At the PET-OMat-S (machine-learned potential) level, Ru5Ni [P-6m2] (at 10 GPa) (remark: without LO-TO splitting) shows a highest zone-center phonon of 287 cm⁻¹.

Experimentally, unstrained In0.8Ga0.2As (alloy, F-43m) has a highest zone-centre phonon of 250 cm⁻¹ (far-infrared reflectivity). According to r2SCAN, orthorhombic GaIn4As5 [No. 44] (-3% uniaxial strain along [100]) (remark: without LO-TO splitting) has a highest zone-center phonon of 249 cm⁻¹.

At the PBEsol level, orthorhombic Zn3MgS4 [No. 38] (remark: without LO-TO splitting) shows a highest zone-center phonon of 371 cm⁻¹.

According to r2SCAN, monoclinic aluminum phosphate [No. 4] (-1.2% biaxial strain in the (001) plane) (remark: without LO-TO splitting) has a highest zone-center phonon of 1265 cm⁻¹.

At the PBEsol level, hexagonal LaCa2Si6 [No. 191] (remark: without LO-TO splitting) shows a highest zone-center phonon of 429 cm⁻¹.

At the r2SCAN level, monoclinic CuAuRb2Se2 [No. 12] (remark: without LO-TO splitting) shows a highest zone-center phonon of 309 cm⁻¹.

According to r2SCAN, tetragonal Bi2Cd2RbCs [No. 99] (remark: without LO-TO splitting) has a highest zone-center phonon of 123 cm⁻¹.

At the Stillinger-Weber (force field) level, triclinic Hg5CdS2Se4 [No. 1] (-0.5% biaxial strain in the (001) plane) (remark: without LO-TO splitting) shows a highest zone-center phonon of 346 cm⁻¹.

According to PBEsol, Heusler SnFeCo2 (remark: without LO-TO splitting) has a highest zone-center phonon of 237 cm⁻¹.

Experiment gives unstrained Al4C3 (R-3m) a highest zone-centre phonon of 864.4 cm⁻¹ (powder, Raman). According to MACE-MPA-0+D3(BJ) (machine-learned potential), rhombohedral Al4C3 [R-3m] (+1.8% shear strain between [0001] and [11-20]) (remark: without LO-TO splitting) has a highest zone-center phonon of 798 cm⁻¹.

According to r2SCAN+D3(BJ), pyrite-type GeN2 [Pa-3] (+1.5% biaxial strain in the (001) plane) (remark: without LO-TO splitting) has a highest zone-center phonon of 973 cm⁻¹.

At the HSE06 level, rhombohedral GaCo3Sc2 [No. 166] (+1% uniaxial strain along [1-100]) (remark: without LO-TO splitting) shows a highest zone-center phonon of 364 cm⁻¹.

According to PBEsol, tetragonal NiZr2Hf [No. 123] (on the lattice of HfZr2Pd) (remark: without LO-TO splitting) has a highest zone-center phonon of 171 cm⁻¹.

According to r2SCAN, tetragonal Tl3AgAs2Se2 [No. 115] (remark: without LO-TO splitting) has a highest zone-center phonon of 183 cm⁻¹.

According to HSE06, tetragonal InNbTi [No. 107] (remark: without LO-TO splitting) has a highest zone-center phonon of 230 cm⁻¹.

In experiments on Br (Cmce) at ambient pressure, the highest zone-centre phonon is 302 cm⁻¹ (Raman spectroscopy). At the rev-vdW-DF2 level, orthorhombic bromine [No. 69] (at 2 GPa) (remark: without LO-TO splitting) shows a highest zone-center phonon of 218 cm⁻¹.